1. tetragonal LaGe$_2$TaO$_8$ (I-4, tetragonal): DFT (LDA) calculated minimum direct band gap 3.386 eV
2. tetragonal MgAlGaSnAs$_4$ (I-4, tetragonal): HISS calculated minimum direct band gap 1.983 eV
3. Al3NP2 (P63mc): r2SCAN+D4 calculated minimum direct band gap 0.617 eV
4. CaN2Cl2 (C2/m), +1.6% biaxial strain in the (001) plane: DD-r2SCANH calculated minimum direct band gap 10.09 eV
5. rhombohedral CdBi$_2$PbO$_6$ (R3, rhombohedral): BLYP calculated minimum direct band gap 1.395 eV
6. InGaAlP3 (P3m1): DFT-HSE06 calculated minimum direct band gap 2.010 eV
7. monoclinic Al$_8$P$_5$Sb$_3$ (Pm, monoclinic), biaxially strained by +2.25% in the (010) plane: DFT-HSE06 calculated minimum direct band gap 1.114 eV, strain energy 11.31 meV/atom, average in-plane stress (tensile positive) 3.375 GPa
8. trigonal Ga$_3$Al$_3$P$_2$As$_4$ (P3m1, trigonal): revM06 calculated minimum direct band gap 3.294 eV
9. orthorhombic MgZn$_3$O$_4$ (Cmmm, orthorhombic), uniaxial [100] strain of -2.4%, laterally clamped: WC calculated minimum direct band gap 1.527 eV; vs lab value: MgZn3O4 (alloy, P63mc): band gap = 3.83 eV (film, optical absorption)
10. monoclinic KO$_3$Cl (P2$_1$/m, monoclinic): DFT-HSE06 calculated minimum direct band gap 7.478 eV; vs lab value: band gap = 8.0 eV (reflection and photoemission yield spectra)
11. tetragonal Na$_2$AgAsSe$_4$ (I-4, tetragonal): DSH calculated minimum direct band gap 2.140 eV
12. rhombohedral In$_3$Ga$_4$P$_4$As$_3$ (R3m, rhombohedral), lattice fixed to that of In$_3$Al$_4$P$_4$As$_3$: DFT-HSE06 calculated minimum direct band gap 0.782 eV
13. α-quartz SiO$_2$ (P3$_2$21, trigonal), applied [1-100]–[0001] shear of +6.75%: DFT-PBEsol calculated minimum direct band gap 5.911 eV; vs lab value: unstrained SiO2 (P42/mnm): optical gap = 8.75 eV (single crystal, 290 K, optical absorption threshold)
14. tetragonal LiCuInAlTe$_4$ (I-4, tetragonal), uniaxial [110] strain of +3%, laterally clamped: HSEsol calculated minimum direct band gap 1.898 eV
15. β-BaZrF$_6$, biaxially strained by +3% in the (001) plane: DFT-r2SCAN calculated minimum direct band gap 7.011 eV
16. Al2BAs3 (I-4m2), on the lattice of Al2BP3: DFT-HSE06 calculated minimum direct band gap 1.501 eV
17. tetragonal BeCu$_2$Cl$_4$ (I-42m, tetragonal), at p = 4 GPa: PBEsol+D3(BJ) calculated minimum direct band gap 2.430 eV
18. monoclinic CsNa$_2$TlCl$_4$ (P2/m, monoclinic): DFT-HSE06 calculated minimum direct band gap 4.859 eV, reciprocal of the direction-averaged inverse hole effective mass 1.390 m_0, G$_{Hill}$ 8.78 GPa, E$_{VRH}$ 22.75 GPa, Poisson's ratio (Hill) 0.296, longitudinal acoustic velocity (polycrystalline average) 2.889 km s⁻¹
19. Hf2Pt2GeSn (R3m): DFT-PBEsol calculated minimum direct band gap 1.440 eV
20. tetragonal Sr$_3$Sc$_2$O$_6$ (I4/mmm, tetragonal): DD-r2SCANH calculated minimum direct band gap 5.159 eV
21. trigonal HgSnSe (P3m1, trigonal): DFT-HSE06 calculated minimum direct band gap 1.093 eV, reciprocal of the direction-averaged inverse hole effective mass 0.379 m_0, G$_{Hill}$ 5.65 GPa, E$_{VRH}$ 15.32 GPa, elastic constant C$_{11}$ 44.37 GPa, elastic constant C$_{12}$ 23.93 GPa
22. tetragonal KCdPO$_4$ (I-4, tetragonal): DFT-HSE06 calculated minimum direct band gap 5.323 eV
23. rhombohedral Cd$_2$Ga$_2$O$_5$ (R3m, rhombohedral): DFT-HSE06 calculated minimum direct band gap 1.471 eV, reciprocal of the direction-averaged inverse hole effective mass 1.785 m_0
24. LaSeF (R-3m), on the lattice of LaSF: DFT-PBEsol calculated minimum direct band gap 2.631 eV; vs lab value: unstrained LaSeF (P4/nmm): band gap = 2.2 eV
25. tetragonal AgBiOSe (P4/nmm, tetragonal), biaxially strained by +3% in the (110) plane: DFT-HSE06 calculated minimum direct band gap 1.103 eV, strain energy 14.86 meV/atom, average in-plane stress (tensile positive) 3.966 GPa
26. kesterite-type Cu2ZnGeS4, under biaxial strain of +3% in the (110) plane, other dimensions fixed: DFT-r2SCAN calculated minimum direct band gap 0.770 eV; vs lab value: unstrained Cu2ZnGeS4 (I-4): band gap = 2.11 eV (10 K, optical transmission)
27. antifluorite Li$_2$O, ε_[110] = +2.4%, uniaxial: PBE0 calculated minimum direct band gap 7.726 eV
28. orthorhombic In$_4$GaP$_4$As (Imm2, orthorhombic), lattice fixed to that of In$_4$GaP$_4$Sb: DFT-HSE06 calculated minimum direct band gap 0.942 eV
29. monoclinic Y$_2$Se$_3$ (C2/m, monoclinic), biaxially strained by -1.5% in the (001) plane: DFT-r2SCAN calculated minimum direct band gap 2.108 eV
30. AlBAs2 (P-4m2): mBJ+SOC calculated minimum direct band gap 1.242 eV
31. tetragonal YTi$_2$TaO$_8$ (I-4m2, tetragonal): DD-RSH-CAM calculated minimum direct band gap 5.492 eV
32. orthorhombic RbKAuAs (Ama2, orthorhombic): r2SCAN+SOC calculated minimum direct band gap 1.191 eV